Calculated properties

Zr4TiN5 in R-3m, no. 166 by WC -> density of states within about 0.2 eV of the Fermi energy 0.366 states/eV per atom
TaWMoS6 in Cm, no. 8, -2% (001) biaxial strain by r²SCAN+D3(BJ) -> average volume per atom 17.6 Å³/atom
CaZnIn in C2/m by DFT (PBEsol) -> E_form -0.40 eV atom⁻¹
C2BrNO in P-1, no. 2, using the C2ClNO cell parameters by G0W0+BSE -> binding energy Eb of the lowest-energy direct exciton 2.618 eV, lowest dipole-allowed exciton energy 4.454 eV, refractive index n at 589 nm with electron-hole interaction 1.735
BaTi2AlO6 in Cm, no. 8 by MACE-MPA-0 (machine-learned potential) (remark: without LO-TO splitting) -> maximum zone-center phonon frequency (no LO-TO splitting) 734 1/cm
VSnO4 in I41md, spins up-up-down-down by r2SCAN meta-GGA -> magnetic moment per atom 0.00 Bohr magnetons per atom
strontium zirconate (SrZrO3) in Pnma, no. 62, ε = +2.4% along [100], all other strain components zero by optB86b-vdW -> computed minimum vertical band gap 3.729 eV
NiRhF6 in R-3, no. 148 by DFT-LDA -> magnetic moment per atom 0.37 Bohr magnetons per atom
Hg2SnS2Te in I4/mmm, no. 139 by r2SCAN meta-GGA -> ρ_calc 7.847 g/cc, average distance from each atom to its closest neighbor 2.647 Å, lattice parameter along the a axis 4.284 Å, length of lattice vector c 16.41 Å, average nearest-neighbor distance at the 6-coordinate Hg site 2.932 Å
tetragonal tungsten trioxide in P4/ncc, no. 130, +1.5% uniaxial deformation along [001] by DFT (PBEsol) -> median photon energy of the optical transitions 4.511 eV, uniaxial tensile stress (negative in compression) 2.593 GPa
InNbO4 in P2/c, +1.6% uniaxial strain along [100] by r2SCAN meta-GGA -> average volume per atom 12.2 Å³/atom; vs measured: unstrained InNbO4 (P2/c): volume = 11.96 Å³/atom (diffraction)
Ca4SbSe2Cl in I4/mmm, no. 139 by r2SCAN meta-GGA -> single-crystal elastic constant C33 82.14 GPa, single-crystal elastic constant C44 23.26 GPa, Poisson's ratio (Hill) 0.225, polycrystalline P-wave velocity 4.790 km s⁻¹, polycrystalline transverse sound velocity 2.854 km s⁻¹, Debye temperature derived from elastic moduli 310.5 K
Mn7NiN2 in P4/mmm, no. 123 by BEEF-vdW (remark: doubtful) -> magnetic moment per atom 0.68 Bohr magnetons per atom
CsZn2I5 in C2, no. 5 by r2SCAN meta-GGA (remark: doubtful) -> harmonic average of the effective mass of holes over crystal directions 1.064 m0
Fe7Pd9 in I4/mmm, +1% biaxial strain in the (110) plane by HSE06 hybrid DFT (remark: not the ground state) -> magnetic moment per atom 0.26 Bohr magnetons per atom
MnCo2Ir2ZnGa2 in P4mm, no. 99 by r2SCAN meta-GGA -> density of states within about 0.2 eV of the Fermi energy 0.490 states/eV per atom, spin polarisation in the vicinity of the Fermi level -6.69 %, maximum site-projected spin moment 3.482 μB
TlPbCl3 in Pnma, on the lattice of TlPbBr3 by evGW0@PBEsol (remark: doubtful: a control may not isolate what it is meant to, or may not be quite as described) -> computed electronic band gap 4.68 eV
K4Ca4AsP3 in P-1, no. 2 by HSE06 hybrid DFT -> E_form -0.88 eV atom⁻¹
Ca2Rh3Pt in R-3m, no. 166, pressure: 2.5 GPa by r²SCAN-L -> computed electronic band gap 0.00 eV
Co2Ag2Cu3 in Cm, no. 8 by PBEsol+DMFT -> largest long-lived d-shell local moment in the paramagnetic state 1.079 μB, maximum equal-time d-shell moment 1.670 μB, quasiparticle mass enhancement 1/Z 2.823
CuGaSi2O6 in R3, no. 146, pressure: 10 GPa by B3PW91 -> computed electronic band gap 3.06 eV
Zn3PrBi2 in P-3m1, +3.6% biaxial strain in the (0001) plane by DFT (PBEsol) -> magnetic moment per atom 0.41 Bohr magnetons per atom
Ge2ZrSnO6 in P4/mmm, no. 123 by r2SCAN meta-GGA -> strong-absorption onset (α = 10 μm⁻¹) 2.949 eV, power reflection coefficient at 589 nm 25.24 %, 589 nm refractive index 3.019, extinction coefficient at 589 nm 0.008, 193 nm refractive index 1.420, extinction coefficient at 193 nm 1.169
Hf2PtSe6 in R-3, no. 148 by CAM-B3LYP -> computed minimum vertical band gap 4.101 eV
TaPdAg in I4mm, no. 107 by r2SCAN meta-GGA -> average volume per atom 16.4 Å³/atom
MgCdHg2Se4 in P3m1, no. 156, -2% (0001) biaxial strain by r²SCANh -> computed minimum vertical band gap 0.566 eV
MgAg2SiSe4 in I-42m, no. 121 by CAM-B3LYP -> average volume per atom 25.6 Å³/atom
In3S4 in Cmmm, no. 65, -3% uniaxial deformation along [010] by vdW-DF-cx -> computed electronic band gap 0.00 eV
WFe2Ni5 in I4/mmm, no. 139 by DFT (PBEsol) (remark: without LO-TO splitting) -> maximum zone-center phonon frequency (no LO-TO splitting) 292 1/cm
PtNi in Pmmn, no. 59, +2% uniaxial deformation along [001] by DFT-LDA -> density of states within about 0.2 eV of the Fermi energy 1.741 states/eV per atom, mean Fermi velocity ⟨vF⟩ 2.357 10⁵ m/s, spin polarisation in the vicinity of the Fermi level -38.47 %, maximum site-projected spin moment 0.620 μB, strain energy 2.962 meV/atom, uniaxial tensile stress (negative in compression) 2.951 GPa; vs measured: unstrained Ni0.5Pt0.5 (alloy, Fm-3m): ordered moment = 0.28 μB (for Ni, magnetic diffuse neutron scattering)
CoNi2Al3 in P-3m1, no. 164 by DFT (PBEsol) -> single-crystal elastic constant C33 360.2 GPa, single-crystal elastic constant C44 60.08 GPa, Poisson's ratio (Hill) 0.329, polycrystalline P-wave velocity 6.642 km s⁻¹, polycrystalline transverse sound velocity 3.352 km s⁻¹, Debye temperature derived from elastic moduli 494.4 K
WMn4Al in F-43m, no. 216 by DFT (PBEsol) -> density of states within about 0.2 eV of the Fermi energy 1.347 states/eV per atom, spin polarisation in the vicinity of the Fermi level 0.16 %, GH 92.19 GPa, polycrystalline Young's modulus (Hill) 244.9 GPa, single-crystal elastic constant C11 345.1 GPa, single-crystal elastic constant C12 183.8 GPa